crystal; symmetry; system; functional; average volume per atom [Å³ per atom]; experiment
BaHfAl; P4/nmm, No. 129; -; DFT (r2SCAN); 31.8; -
CoNi2Zn2P2S2; R3m, No. 160; -; r²SCAN+rVV10; 15.8; -
CuAsTe; Pnma; -; hybrid DFT (HSE06); 25.0; -
Mg4In2O6(O2); P21/c; -; DFT (r2SCAN); 10.5; -
zirconium(IV) carbonate; Pa-3, No. 205; -; r²SCAN+rVV10; 13.7; -
NaCdInSb2; P2/m, No. 10; -; r²SCAN+rVV10; 29.4; -
CrRuSbO7; Cmcm, No. 63; -; r²SCAN+U+rVV10; 12.2; -
CuAl3As2Se2; P-4m2, No. 115; -; DFT (r2SCAN); 22.2; -
Ti7MnAl24; Pm-3m, No. 221; -; DFT (r2SCAN); 15.4; -
MgB2C2; Pnnm; -; DFT (r2SCAN); 7.4; -
SrNbWTe5; P-1, No. 2; -; DFT (r2SCAN); 29.5; -
La2NiO5; Cm; -; r²SCAN+U; 13.0; -
Y2NiSnSe6; P-31m, No. 162; -; r²SCAN+rVV10; 29.0; -
AlPO4; R3c; -; DFT (r2SCAN); 12.1; AlPO4 (P3121): volume = 12.89 Å³/atom (diffraction)
LiBiHg4S3; P-43m; -; r²SCAN+rVV10; 26.9; -
Mg2Ti3; I4/mmm, No. 139; -; DFT (r2SCAN); 19.1; -
BiGaO2(CO3); Pnma, No. 62; -; r²SCAN+rVV10; 11.4; -
HfMoO5; P21/c; no spin; r²SCAN+rVV10; 12.2; -
SrIr2O5; P-1, No. 2; -; DFT (r2SCAN); 14.2; -
TiFeGa; Pnma, No. 62; -; DFT (r2SCAN); 14.4; -
Sn2MoO4; P21/c; -; r²SCAN+rVV10; 14.3; -
AlO(NO3); P63; -; r²SCAN+rVV10; 13.5; -
BaZrWN4; P2_1/m, No. 11; -; DFT (r2SCAN); 17.4; -
Ta2ON2; Pca2_1, No. 29; -; DFT (r2SCAN); 11.4; -